Calculated properties

1. SnGe2SiO8 (space group C2), +1.5% biaxial strain in the (100) plane: HSE06@PBE calculated minimum direct band gap 4.758 eV
2. WMo3SeTe7 (space group P3m1), (0001) in-plane biaxial strain of -0.75%: PBE0@PBE calculated minimum direct band gap 2.022 eV
3. BST 50/50 (space group Cm): TPSS calculated minimum direct band gap 2.196 eV [experimental value: BaSrTi2O6 (alloy, Pm-3m): smallest direct gap = 3.96 eV (film, optical transmittance)]
4. enargite Cu3AsS4, (001) in-plane biaxial strain of -0.8%: SCAN calculated minimum direct band gap 0.181 eV [experimental value: unstrained Cu3AsS4 (Pmn21): smallest direct gap = 1.44 eV (optical and photocurrent spectra)]
5. GeSi2O6 (space group C222), on the lattice of SnSi2O6: DFT-LDA calculated minimum direct band gap 3.888 eV
6. Hg2MgSTe2 (space group Imm2), +1% [100] uniaxial strain: HSE03 calculated minimum direct band gap 0.573 eV
7. KNbO2S (space group P4mm), (001) in-plane biaxial strain of +4.5%: GW (G0W0 from PBE) calculated minimum direct band gap 3.300 eV
8. KLiH2Te2 (space group Pm), +1.6% [001] uniaxial strain: GGA-PBE calculated minimum direct band gap 2.322 eV
9. lead(II) zirconate (space group Amm2): HSE calculated minimum direct band gap 3.991 eV
10. TaVO5 (space group P2/m), constrained to the TaNbO5 lattice: MS2 calculated minimum direct band gap 1.577 eV
11. ordered Mg0.75Zn0.25O (space group Cmmm), -2.4% [010] uniaxial strain: GW (G0W0 from PBE) calculated minimum direct band gap 5.374 eV
12. CsZnCl3 (space group R-3m): GGA-PBEsol calculated minimum direct band gap 3.139 eV
13. Cs4GaNbBr12 (space group R-3m), on the lattice of Cs4InNbBr12: HSE06@PBE calculated minimum direct band gap 1.864 eV
14. aluminum orthoniobate (space group P2/c): HSE06@PBE calculated minimum direct band gap 5.385 eV
15. aluminium trichloride (space group C2/m): PBE+D3(BJ) calculated minimum direct band gap 5.169 eV
16. ordered MgS0.25Se0.75 (space group Pm): HSE06@PBE calculated minimum direct band gap 3.729 eV
17. Zn2GeSiN4 (space group Pc), biaxially strained by +2.25% in the (001) plane, cell otherwise fixed: GGA-PBEsol calculated minimum direct band gap 2.416 eV
18. anatase-type tin(IV) oxide (space group I41/amd), biaxially strained by +2.4% in the (001) plane, cell otherwise fixed: HSE06@PBE calculated minimum direct band gap 3.244 eV [experimental value: unstrained SnO2 (P42/mnm): band gap = 3.6 eV (0 K)]
19. BiSbTe3 (space group Cc), under 1 GPa pressure: HSE06@PBE calculated minimum direct band gap 0.838 eV
20. SnGeS2Se2, 2D sheet: RPBE calculated minimum direct band gap 0.591 eV
21. PtZrSnSe6, 2D sheet: GGA-PBEsol calculated minimum direct band gap 1.030 eV
22. rutile magnesium difluoride: WC calculated minimum direct band gap 6.967 eV [experimental value: band gap = 12.4 eV (reflectance)]
23. ordered WS1.5Se0.5 (space group P-6m2), P-6m2 chemical order, 20% hetero-pairs: GFN1-xTB (tight binding) (remark: doubtful: it relaxed to a cell whose proportions differ from the given one's by over 8%) calculated minimum direct band gap 0.937 eV
24. β-gallium monoselenide (space group P63/mmc): vdW-DF-cx calculated minimum direct band gap 0.797 eV [experimental value: smallest direct gap = 1.97 eV (powder, diffuse reflectance)]